Simulation summary

Crystal, Symmetry, System, Theory, Remark, Result, experiment
NiTa, "P4/nmm, tetragonal", at 7.5 GPa, PET-OMAD-S (machine-learned potential), -, atomic volume 13.6 Å³ per atom, -
wurtzite copper(I) chloride, -, -1.6% uniaxial strain along [1-100], r2SCAN+D3(BJ), -, average electron effective mass 0.27 m₀, "unstrained CuCl (cubic (Td), F-43m): electron mass 0.4 m_e (single crystal)"
thortveitite-type Cd2As2O7, C2/m, -, DFT-PBEsol, -, atomic volume 14.0 Å³ per atom, "volume 13.55 Å³/atom (293 K, diffraction)"
CdHg2AgY4, "R-3m, rhombohedral", -, DFT-PBEsol, -, ΔH_f -0.49 eV atom⁻¹, -
cobalt monogermanide, "P2_13, cubic", on the lattice of CoSi, DFT (r2SCAN), -, avg. NN distance r_NN 2.296 Å; mean distance d_avg of the 13 nearest atoms from the Ge site 2.518 Å, -
WMo3Se8, P-6m2, -1% uniaxial strain along [1-100], PBE+D3(BJ), without LO-TO splitting, highest Γ-point phonon frequency 351 cm-1, -
rock-salt SnSe, Fm-3m, -0.8% biaxial strain in the (001) plane, DFT-PBE, -, atomic volume 27.8 Å³ per atom, unstrained SnSe (Fm-3m): volume 27.27 Å³/atom (diffraction)
GaInO3, "R3c, rhombohedral", +0.8% uniaxial strain along [11-20], DFT-PBEsol, -, wavenumber of the lowest-lying optical phonon at the Brillouin zone centre (negative if imaginary) 132.6 cm-1, -
CoFe2, "Fmmm, orthorhombic", -, DFT-PBEsol, -, net magnetization 2.27 μ_B/atom, -
Ni4SiGe3, "P2_1/m, monoclinic", +0.8% biaxial strain in the (010) plane, DFT (LDA), -, longest center-to-vertex distance in the Ni coordination polyhedron 2.789 Å; (010) out-of-plane strain -1.101 %, -
MgSnO3, Pm-3m, -, r2SCAN0, -, theoretical E_g^dir 4.933 eV, -
WSSe, "P-6m2, hexagonal", +1% biaxial strain in the (0001) plane, rev-vdW-DF2, -, theoretical E_g^dir 0.826 eV, "WSSe (alloy, P63/mmc): optical gap 1.77 eV (1 layer, micro-photoluminescence peak)"
Y3GaN4, P-43m, -, DFT-PBE, -, theoretical E_g^dir 0.419 eV, -
germanium carbide, "P3m1, trigonal", -1.5% biaxial strain in the (0001) plane, PBEsol0, -, theoretical E_g^dir 5.191 eV, -
K2GeF6, P-3m1, -0.5% uniaxial strain along [0001], MACE-MPA-0+D3(BJ) (machine-learned potential), -, ΔE vs. the undeformed cell 0.053 meV per atom; longitudinal stress in uniaxial tension (+) or compression (−) -0.250 GPa, -
AlIn7N8, "Pm, monoclinic", +0.5% biaxial strain in the (001) plane, DFT (r2SCAN), -, longest center-to-vertex distance in the In coordination polyhedron 2.266 Å; (001) out-of-plane strain -0.365 %, -
Na2PdO6, R-3, -, PET-OMat-S (machine-learned potential), -, atomic volume 11.9 Å³ per atom, -
AlTaHfC, "P-3m1, trigonal", +2.4% uniaxial strain along [0001], DFT-PBE, -, unit cell dimension a 3.168 Å; unit-cell parameter c 14.48 Å; density ρ 10.51 g/cm3; avg. NN distance r_NN 2.398 Å; minimum distance from Al to its nearest neighbors 2.922 Å; longest center-to-vertex distance in the Al coordination polyhedron 3.168 Å, -
iron digermanide, "Fmmm, orthorhombic", -, r2SCAN+rVV10, -, net magnetization 0.00 μ_B/atom, -
NiFe2B3, "Cmcm, orthorhombic", -4.5% biaxial strain in the (001) plane, DFT (r2SCAN), -, theoretical band gap E_g 0.00 eV, -
tetragonal ZrOS, P4/nmm, -, DFT-PBEsol, without LO-TO splitting, highest Γ-point phonon frequency 568 cm-1, -
wurtzite cadmium telluride, -, -, revPBE, -, bulk modulus 32 GPa, CdTe (F-43m): bulk modulus 43.7 GPa
BiSbAs2O10, "P-1, triclinic", +2% biaxial strain in the (100) plane, MACE-MPA-0 (machine-learned potential), -, ΔE vs. the undeformed cell 4.462 meV per atom; average in-plane stress (σ_xx + σ_yy)/2 (tensile > 0) 2.362 GPa, -
CuCoW6, "Pm-3, cubic", -, MACE-MPA-0 (machine-learned potential), -, atomic volume 14.9 Å³ per atom, -
Ni3Cu3Mn2, "P-4m2, tetragonal", -, MACE-MPA-0 (machine-learned potential), -, elastic tensor component C44 103.5 GPa; Poisson's ratio ν_H in the Hill approximation 0.297; polycrystalline P-wave velocity 5.480 km s⁻¹; polycrystalline transverse sound velocity 2.943 km s⁻¹; elastic Debye temperature θ_D 426.6 K, -
SnZnAsSb, "R3m, rhombohedral", -1% uniaxial strain along [1-100], r2SCAN+SOC, -, average DOS within approximately ±0.2 eV of the Fermi level 0.028 states/eV per atom, -
Hg6SeTe5, "P3m1, trigonal", +2.4% shear strain between [1-100] and [0001], PET-OMat-S (machine-learned potential), -, ΔE vs. the undeformed cell 0.801 meV per atom; shearing stress 0.307 GPa, -
MnCrP8, C2, -, TPSS, -, average DOS within approximately ±0.2 eV of the Fermi level 0.251 states/eV per atom; spin polarization near the Fermi level 55.65 %; highest spin moment of any atom 1.072 μ_B, -
CSi3, "P3, trigonal", -, DFT-PBE, -, average electron effective mass 0.46 m₀, -
Zr3Mo3GaSn, R3, at 9 GPa, DFT-PBEsol, -, unit cell dimension a 7.302 Å; unit-cell parameter c 8.838 Å; density ρ 9.154 g/cm3; avg. NN distance r_NN 2.597 Å; minimum distance from Sn to its nearest neighbors 2.841 Å; longest center-to-vertex distance in the Sn coordination polyhedron 2.946 Å, -
HfZrO4, Pmmn, -0.8% biaxial strain in the (001) plane, DFT (LDA), -, longest center-to-vertex distance in the Hf coordination polyhedron 2.302 Å; (001) out-of-plane strain 0.373 %, -
Nb4Ta2AsP5, "Imm2, orthorhombic", +1% uniaxial strain along [001], DFT-PBEsol, -, atomic volume 15.9 Å³ per atom, -